When the (110) surface of B2 NiMn (Pm-3m) (12.2 Å slab) is calculated with DFT-PBE, the net magnetic moment is 2.16 μB per atom.
When Mg1 Pb1 Se1 Te1 (R3m) is calculated with HSE06@PBE, the computed widest gap near the Fermi level is 0.831 eV and the computed gap between filled and empty levels is 0.831 eV.
When neutral Sn on the Ge site (SnGe) in ordered Sn0.5Ge0.5O2 (Cmmm) (24-atom host supercell) is calculated with DFT-PBEsol, the computed widest gap near the Fermi level is 1.314 eV and the computed gap between filled and empty levels is 1.314 eV.
When a neutral Ni vacancy in PtNiSi2 (P4mm) (32-atom cell) is calculated with DFT (LDA), the density of states within about 0.4 eV of the Fermi level is 0.282 states/eV per atom.
When In5Al2As5Sb2 (R3m) is calculated with DFT (LDA) (remark: doubtful: it includes the strain energy of another functional's geometry), the formation energy is -0.21 eV per atom.
We ran PET-MAD-S 1.6 (machine-learned potential) on As4 Na4 Sb1 V1 (I222) and found that its formation energy is -0.41 eV per atom.
When hcp Hf is calculated with DFT-PBEsol, the lattice constant a is 3.162 Å and the lattice constant c is 4.996 Å. As measured, it has a = 3.195, c = 5.051 Å.
When RbKNb2O6 (P4/mmm) is calculated with DFT-r2SCAN, the lattice constant a is 5.683 Å, the lattice constant c is 4.018 Å, the density is 5.200 g/cm³, the mean distance to the nearest neighbour is 2.174 Å and the mean distance from Rb to its 12 nearest neighbours is 2.849 Å.
We ran revPBE on the (110) surface of Co2 Ir1 Ni1 (Pmmm) (4.2 Å slab) (remark: not the ground state; doubtful: it includes the strain energy of another functional's geometry) and found that its surface energy is 1.83 J/m².
We ran DFT-PBEsol on the (11-20) surface of Ga2AlP2As (P3m1) (7.8 Å film) and found that its mean distance to the nearest neighbour is 2.353 Å, its distance between the film's outermost nuclei is 6.606 Å and its shortest distance between two atoms is 2.320 Å.
When ZrGeO4 (I41/a) is calculated with HSE06@PBE, the computed band gap is 5.89 eV.
When an atomically thin sheet of Hf1 Se1 Te1 (P3m1) (thickness of 3 layers) is calculated with PBE+D3(BJ), the mean distance to the nearest neighbour is 2.737 Å, the height between the outermost atoms is 16.16 Å and the mean spacing of the layers is 6.386 Å.
We ran DFT-PBEsol on Cl3 Mg1 Tl1 (P63/mmc) and found that its density is 4.520 g/cm³, its mean distance to the nearest neighbour is 2.664 Å, its lattice constant a is 6.839 Å, its lattice constant c is 6.078 Å and its mean distance from Tl to its 12 nearest neighbours is 3.527 Å.
We ran DFT-r2SCAN on a neutral Si vacancy (next to 1 Ge, 4 Si and 5 W) in W3GeSi5 (Fmm2) (27-atom cell) and found that its mean outward shift of the defect site's first shell of neighbours is -0.004 Å and its largest shift of a host atom is 0.129 Å.
When the (0001) surface of F1 Lu1 O1 (R-3m) (6.2 Å slab) is calculated with HSE06@PBE, the computed band gap is 6.07 eV.
When an atomically thin sheet of S1 Se1 Sn1 (P3m1) (thickness of 3 layers) is calculated with PET-MAD-S 1.6+D3(BJ) (machine-learned potential), the cleavage energy is 0.32 J/m².
When Ca2 Cd1 Cu1 Mg2 S6 (P31m) is calculated with PET-OMat-S (machine-learned potential), the formation energy is -1.13 eV per atom.
We ran DFT-PBE on an atomically thin sheet of Nb1 S1 Se1 (R3m) (thickness of 3 layers) and found that its density of states within about 0.2 eV of the Fermi level is 0.885 states/eV per atom.
When an atomically thin sheet of I2 Li4 O1 (I4/mmm) (thickness of 3 layers) is calculated with PBE+D3(BJ), the ionization potential is 5.97 eV.
When Fe2Co5 (C2/m) is calculated with DFT-PBE, the volume is 11.2 Å³ per atom.
We ran DFT (LDA) on the (100) surface of Cu1 Pt1 (C2/m) (6.6 Å slab) and found that its work function is 4.84 eV.
When ordered GeS0.5Se0.25Te0.25 (Pm) is calculated with r²SCAN+rVV10, the lattice constant a is 4.582 Å, the lattice constant b is 3.795 Å, the lattice constant c is 10.93 Å and the β of the conventional cell is 90.09 °.
We ran DFT-HSE06 on GeSiC2 (P-4m2) and found that its computed widest gap near the Fermi level is 2.323 eV and its computed gap between filled and empty levels is 2.323 eV.
When C3 Ge2 Si3 (P3m1) is calculated with DFT-PBE, the volume is 14.1 Å³ per atom.